Computed values

According to HSE12s, V5Pb in #65 has a mean density of states in a window of roughly ±0.2 eV centred on E_F of 0.543 states/eV per atom.

According to WC, La2PdSn3 in #8 has a mean density of states in a window of roughly ±0.2 eV centred on E_F of 0.627 states/eV per atom.

At the DFT (PBEsol) level, ordered CdTe0.75Se0.25 in #215 shows a speed of sound (longitudinal, polycrystalline) of 3.300 km s⁻¹, a polycrystalline shear wave velocity of 1.567 km s⁻¹ and a Debye temperature from elastic wave velocities of 164.1 K.

According to DFT (PBEsol), ordered Na0.25K0.75Br in #65 has an average ε_∞ of 2.694 and a n_∞ (orientational average) of 1.641.

At the DFT (r2SCAN) level, Ba2SrPbSe4 in P2/m (remark: doubtful) shows a directional harmonic mean hole mass ⟨1/m_h*⟩⁻¹ of 0.650 m₀.

At the vdW-DF-cx level, SrCa2LaNi in #123 (-2.25% biaxial strain parallel to (100)) shows a mean density of states in a window of roughly ±0.2 eV centred on E_F of 0.776 states/eV per atom, an E_strain of 7.457 meV atom⁻¹ and an average in-plane stress (tensile positive) of -1.616 GPa.

According to hybrid DFT (HSE06), K2S2O5 in P21/m (-0.75% biaxial strain in the (001) plane) has a longest K bond length in the first coordination shell of 3.022 angstrom and an ε_⊥ (normal to the (001) plane) of 0.891 %.

At the DFT (PBEsol) level, LaYO2 in #166 (under an applied pressure of 3 GPa) shows a lowest optical-branch frequency at the BZ center (negative for an imaginary mode) of 92.38 cm^-1.

According to MACE-MPA-0 (machine-learned potential), Lu2AgP2O in C2/m has a bulk elastic modulus of 99 GPa.

According to DFT (r2SCAN), AlB2P3 in #156 has a lowest optical-branch frequency at the BZ center (negative for an imaginary mode) of 123.2 cm^-1, an orientation-averaged phonon thermal conductivity at 300 K of 84.10 W/m-K, a lattice thermal conductivity κ_⊥ (normal to c) at 300 K of 95.58 W/m-K, a lattice thermal conductivity κ_L along c at 300 K of 61.13 W/m-K and an average lattice thermal conductivity of the isotopically pure crystal at 300 K of 86.50 W/m-K.

According to WC+SOC, Pd2InHf in P4/mmm has a mean density of states in a window of roughly ±0.2 eV centred on E_F of 0.528 states/eV per atom and a mean carrier speed at the Fermi energy of 4.184 10⁵ m/s.

According to r2SCAN+D3(BJ), TeAsCl in #186 (under uniaxial strain of -1.2% in the [1-100] direction) has a computed minimum direct band gap of 1.362 eV.

At the DFT (r2SCAN) level, ordered Hf0.5Ti0.5Sn in #123 (at the lattice parameters of HfTiAl2) shows a mean density of states in a window of roughly ±0.2 eV centred on E_F of 0.454 states/eV per atom, a mean carrier speed at the Fermi energy of 5.411 10⁵ m/s, an intraband plasma frequency ω_p (isotropic average) of 5.541 eV, an in-plane Drude plasma frequency of 5.622 eV, a bare c-axis plasma frequency ω_p,c of 5.376 eV and a ρ_0λ averaged over transport directions of 11.77 10⁻¹⁶ Ω m².

According to r2SCAN+D3(BJ)-ATM, KNaZrCl6 in #82 has an average ε_∞ of 2.928, a n_∞ (orientational average) of 1.711 and a birefringence (n_e − n_o) of -0.006.

At the DFT (r2SCAN) level, In2Al2N3Sb in #6 ((100)-plane biaxial strain: +3%, cell clamped out of plane) shows an average nearest-neighbor distance of 2.067 angstrom, a shortest N nearest-neighbour distance of 1.864 angstrom and a longest N bond length in the first coordination shell of 2.058 angstrom.

At the Stillinger-Weber (force field) level, ordered ZnS0.75Te0.25 in #160 shows a lowest optical-branch frequency at the BZ center (negative for an imaginary mode) of 55.26 cm^-1.

According to DFT (r2SCAN), RbGaSbH in #156 (remark: doubtful: two programs disagree under PBEsol) has a static dielectric constant κ of 11.

At the DFT (r2SCAN) level, TaP in I41md (-2.4% uniaxial strain along [001]) shows a lattice constant a of 3.343 angstrom, a unit-cell edge length c of 11.13 angstrom, a crystallographic density D_x of 11.31 g/cc, an average nearest-neighbor distance of 2.509 angstrom, a shortest P nearest-neighbour distance of 2.509 angstrom and a longest P bond length in the first coordination shell of 2.534 angstrom. In the lab, unstrained TaP (NbAs type, I41md) shows a = 3.319, c = 11.341 Å. In the lab, unstrained TaP (tetragonal, I41md) shows a density of 11.15 g/cm³ (theoretical density).

At the DFT (PBEsol) level, ordered Zr0.5Ti0.5ZnSi2 in #99 (remark: without LO-TO splitting) shows a highest phonon wavenumber at q = 0 (without LO–TO splitting) of 363 cm^-1.

According to HSE06+BSE, CaGaH5 in F-43m has a n at 589 nm including e–h interaction of 2.645.

According to PET-OMat-S (machine-learned potential), MnInCd in Pmmm has a polycrystalline shear modulus in the Voigt-Reuss-Hill approximation of 45.20 GPa, a VRH Young's modulus of 117.7 GPa, a frequency of the highest optical mode at Γ in the computed cell of 254.7 cm^-1, a Poisson's ratio (Hill) of 0.302, a speed of sound (longitudinal, polycrystalline) of 4.519 km s⁻¹ and a polycrystalline shear wave velocity of 2.407 km s⁻¹.

At the HSEsol level, AgIr2Cu in #123 shows a mean density of states in a window of roughly ±0.2 eV centred on E_F of 1.118 states/eV per atom, a mean carrier speed at the Fermi energy of 4.188 10⁵ m/s, a stiffness matrix element C11 of 248.7 GPa, a stiffness matrix element C12 of 337.5 GPa, a stiffness matrix element C13 of 200.0 GPa and a stiffness matrix element C33 of 230.7 GPa.

According to DFT (r2SCAN), Ni4BP in #123 has a formation energy from the elements of -0.4 eV/atom.

At the PET-OMat-S (machine-learned potential) level, WTiCN in #160 (under an applied pressure of 7.5 GPa) shows a lowest optical-branch frequency at the BZ center (negative for an imaginary mode) of 167.8 cm^-1.

According to r2SCAN+rVV10, SrPbO2 in #26 has a volume of 17 Å^3/atom.

According to DFT (PBEsol), Mg8In in I4/mmm has a stiffness matrix element C33 of 56.73 GPa, a stiffness matrix element C44 of 24.54 GPa, a Poisson's ratio (Hill) of 0.285, a speed of sound (longitudinal, polycrystalline) of 5.093 km s⁻¹, a polycrystalline shear wave velocity of 2.792 km s⁻¹ and a Debye temperature from elastic wave velocities of 328.8 K.

According to PET-MAD-S 1.6+D3(BJ) (machine-learned potential), CdSiN2 in #122 (-2.4% biaxial strain parallel to (001)) has a volume of 11 Å^3/atom.

At the LAK level, Y2Ir2Cu in Immm (remark: doubtful: it includes the strain energy of another functional's geometry) shows a formation energy from the elements of -0.8 eV/atom.

At the HSE12s level, TiNiCuAl in #216 (-1% biaxial strain parallel to (001)) shows a lowest optical-branch frequency at the BZ center (negative for an imaginary mode) of 134.0 cm^-1.

According to DFT (r2SCAN), CsKPdGe2 in #187 (+2% biaxial strain parallel to (10-10)) (remark: without LO-TO splitting) has a highest phonon wavenumber at q = 0 (without LO–TO splitting) of 367 cm^-1.

According to PBEsol+SOC, Mn3Si in Pm-3n has a mean density of states in a window of roughly ±0.2 eV centred on E_F of 1.391 states/eV per atom, a maximum site-projected spin moment of 0.566 Bohr magnetons and a maximum magnitude of the site-projected orbital moment of 0.009 Bohr magnetons. When Mn3Si (Fm-3m) is measured, the ordered moment is 1.72 μB (single crystal, for Mn, single-crystal neutron diffraction).

According to HSE06+D3(BJ), Zr2TiS3H3I3 in #8 (at the lattice parameters of Zr2TiS3H3Br3) has a lowest optical-branch frequency at the BZ center (negative for an imaginary mode) of 125.4 cm^-1.